When TaNbN (space group P3m1) (+1% uniaxial strain along [0001]) is calculated with r²SCAN, the cell volume per atom is 13.7 Å^3/atom.
We ran GGA-PBEsol on CaScGa$_8$ (space group #12) and found that its cell volume per atom is 19.1 Å^3/atom.
We ran EAM (force field) on Ag$_3$Al$_5$ (space group #38) (uniaxial strain ε = +2.25% along [001]) and found that its cell volume per atom is 16.8 Å^3/atom.
In experiments on PbSnO3 (Fd-3m), the volume is 15.39 Å³/atom (diffraction). We ran LAK on cubic perovskite PbSnO$_3$ and found that its cell volume per atom is 13.8 Å^3/atom.
Experimentally, IrMn (P4/mmm) has a volume of 13.53 Å³/atom (diffraction). We ran GGA-PBE on IrMn (space group #123) (remark: not the ground state) and found that its cell volume per atom is 12.9 Å^3/atom.
When W$_3$MoSe$_8$ (space group #6) is calculated with vdW-DF-cx, the cell volume per atom is 20.9 Å^3/atom.
We ran DFT-LDA on PdTeSe (space group #156) and found that its cell volume per atom is 21.0 Å^3/atom.
We ran PET-MAD-S 1.6+D3(BJ) (machine-learned potential) on TaNbO$_5$ (space group #6) (at 12 gigapascals) and found that its cell volume per atom is 11.9 Å^3/atom.
Experimentally, NbO2 (I41/a) has a volume of 11.72 Å³/atom (diffraction). When rutile NbO2 (space group P42/mnm) is calculated with GGA-PBEsol (remark: doubtful), the cell volume per atom is 11.6 Å^3/atom.
When Na2O (Fm-3m) is measured, the volume is 14.25 Å³/atom (diffraction). When Na$_2$O (space group #224) is calculated with PET-MAD-S 1.6 (machine-learned potential), the cell volume per atom is 20.5 Å^3/atom.
We ran r²SCAN on Zr2MoHfSi4 (space group Pm) and found that its cell volume per atom is 16.5 Å^3/atom.
We ran GGA-PBEsol on SnSiO$_4$ (space group #4) and found that its cell volume per atom is 18.0 Å^3/atom.
When IrNi$_3$Ge$_2$Si$_2$ (space group #6) is calculated with GGA-PBE, the cell volume per atom is 13.7 Å^3/atom.
When Nb2O5 (C2/c) is measured, the volume is 11.91 Å³/atom (diffraction). We ran LAK on Nb$_2$O$_5$ (space group #59) and found that its cell volume per atom is 14.7 Å^3/atom.
We ran GGA-PBE on Ba$_2$ZnTeO$_6$ (space group #225) ((001) biaxial strain, ε = +1%) and found that its cell volume per atom is 14.7 Å^3/atom.
We ran PBE+D3(BJ) on HfSnS$_2$Se$_2$ (space group #6) ((100) biaxial strain, ε = +2.4%) and found that its cell volume per atom is 24.3 Å^3/atom.